Within GW (G0W0@LDA), Al3P2As (space group P3m1) (+4.5% shear strain between [1-100] and [11-20]) is found to have a calculated smallest direct gap of 2.750 eV.
Within HSE06@PBE, CsRbSnBr2Cl4 (space group I-4m2) (+1.5% shear strain between [100] and [001]) is found to have a calculated smallest direct gap of 3.179 eV.
Within GGA-PBE, SnGeC14 (space group P-4m2) (at 8 GPa) is found to have a calculated smallest direct gap of 1.844 eV.
HfGeO₄ (space group P4̄m2, no. 115) (same cell size and shape as HfTiO₄) was studied in r2SCAN+rVV10, where its calculated smallest direct gap equals 1.370 eV.
SrCdZnAs₂ (space group P3m1, no. 156) (ε_biax = +2% in the (0001) plane) was studied in HSE, where its calculated smallest direct gap equals 0.701 eV.
InGaZnO₄ (space group Imma, no. 74) was studied in HSE06@PBE, where its calculated smallest direct gap equals 3.254 eV. Experiment gives InGaZnO4 (R-3m) a band gap of 3.27 eV (powder, optical gap).
hexagonal Ge₂Sb₂Te₅ (space group P3̄m1, no. 164) was studied in HSE06@PBE, where its calculated smallest direct gap equals 0.661 eV. When it is measured, the optical gap is 0.5 eV (hexagonal).
A sheet of Sn3V2O8 (+1.2% biaxial strain in its plane) was studied in HSEsol, where its calculated smallest direct gap equals 3.147 eV.
Within r²SCAN, orthorhombic ZnAs (remark: doubtful: the k-points may have missed a band edge, or a crossing of bands) is found to have a calculated smallest direct gap of 0.979 eV.
Within GGA-PBEsol, Ba₂ScNbO₆ (space group P4/mmm, no. 123) (same cell size and shape as Sr₂ScNbO₆) is found to have a calculated smallest direct gap of 0.617 eV.
Within GW (G0W0@LDA), Cs₂PdC₂ (space group P3̄m1, no. 164) is found to have a calculated smallest direct gap of 2.370 eV.
Within GGA-PBE, NaCl-type MgSe is found to have a calculated smallest direct gap of 2.402 eV. As measured, MgSe (zinc blende, F-43m) has a band gap of 4.05 eV (300 K).
Within HSE, MgCdNF (space group P3m1, no. 156) (at p = 6 GPa) is found to have a calculated smallest direct gap of 0.251 eV.
BaSrTi2O6 (space group P4/mmm) (-1.2% uniaxial strain along [100]) was studied in HSE, where its calculated smallest direct gap equals 3.274 eV. In the lab, BaSrTi2O6 (alloy, Pm-3m) shows a smallest direct gap of 3.96 eV (film, optical transmittance).
Within GGA-PBE, Hf₃TiO₈ (space group Pmm2, no. 25) is found to have a calculated smallest direct gap of 2.902 eV.
Within HSE06@PBE, a freestanding sheet of SnGeSe₄ is found to have a calculated smallest direct gap of 0.894 eV.